DFT results

PBE gives monoclinic InGa3O6 [Cm, No. 8] ((010) plane strained biaxially by +1.5%) a theoretical Eg of 1.49 eV. Experimentally, In0.5Ga1.5O3 (alloy, monoclinic beta-Ga2O3 type (dominant), C2/m) has a band gap of 4.55 eV (film).

PET-MAD-S 1.6 (machine-learned potential) gives a free-standing 2D crystal of SnPtS4 a heat of formation of -0.49 eV/atom.